DFT results

NiO₃Zn₂ in P3̄m1, no. 164 ((0001) biaxial strain, ε = -3%) was studied in r2SCAN+rVV10, where its V/N equals 9.1 Å^3/atom.

Within PET-OMAD-S (machine-learned potential), cesium silver bismuth iodide (Cs₂AgBiI₆) in P4/mmm, no. 123 (remark: without LO-TO splitting) is found to have a top zone-centre optical mode of 112 cm^-1.

Within PBE+U, FeO₇V₃ in R3̄, no. 148 is found to have a lattice constant a of 7.824 Å and a lattice parameter c of 14.59 Å.

A 2D form of Al₂SSe was studied in PBE, where its ⟨d_NN⟩ equals 2.399 Å, its geometric thickness (center to center of the outermost atoms) equals 4.823 Å, its lattice constant a equals 3.677 Å and its mean distance d_avg of the 4 nearest atoms from the Al site equals 2.448 Å.

Within PBEsol, a sheet of AlBN2 is found to have a lattice constant a of 2.761 Å, a length of lattice vector b of 4.982 Å, a ⟨d_NN⟩ of 1.535 Å and a geometric thickness (center to center of the outermost atoms) of 0.000 Å.

Within PBE, AlH₄Tl in I4/mcm, no. 140 ((001) biaxial strain, ε = +4.5%) is found to have a hole conductivity effective mass (directional harmonic mean) of 0.407 m₀, an E(ε) − E(0) of 8.086 meV per atom and a mean in-plane stress σ_∥ (positive = tensile) of 2.343 GPa.

Experimentally, GaAs0.75Sb0.25 (alloy, F-43m) has a band gap of 1.08 eV (film, 300 K, photoemission). As₃Ga₄Sb in Pmm2, no. 25 was studied in HSE06, where its computed energy gap equals 0.97 eV.

La₄O₉Y₂ in C2/m, no. 12 was studied in r2SCAN, where its conduction-band effective mass equals 1.22 m₀.

Pt₂S₂SeTe in P3m1, no. 156 was studied in PBE+D3(BJ), where its ΔH_f equals 0.05 eV per atom.

Within PBE, N₃Nb₂Si in P3̄m1, no. 164 is found to have a V/N of 9.8 Å^3/atom.

Within r2SCAN, CuAu-type copper indium diselenide ((001) biaxial strain, ε = -2%) is found to have a lowest optical-branch frequency at the BZ center (negative for an imaginary mode) of 48.60 cm^-1.

As₂Ga₃P in P3m1, no. 156 ((0001) biaxial strain, ε = -0.75%) was studied in PBE, where its lowest optical-branch frequency at the BZ center (negative for an imaginary mode) equals 56.16 cm^-1.

MnFe2PdB2 in Cmm2 was studied in PBEsol, where its mean density of states in a window of roughly ±0.4 eV centred on E_F equals 0.783 states/eV per atom, its spin polarisation near the Fermi level equals -3.05 % and its maximum local spin moment equals 2.048 Bohr magnetons.

Within PBE, GeSc₂SeTe₃ in Imm2, no. 44 ((100) biaxial strain, ε = +1.5%) is found to have a conduction-band effective mass of 0.48 m₀.

IMoP in P6̄m2, no. 187 was studied in MACE-MPA-0 (machine-learned potential) (remark: doubtful: it includes the strain energy of another functional's geometry), where its ΔH_f equals 0.02 eV per atom.

As measured, unstrained InP (F-43m) has a volume of 25.41 Å³/atom (diffraction). Within Vashishta (force field), cubic indium phosphide in F4̄3m, no. 216 ([110] axis strained uniaxially by -3%) is found to have a V/N of 25.0 Å^3/atom.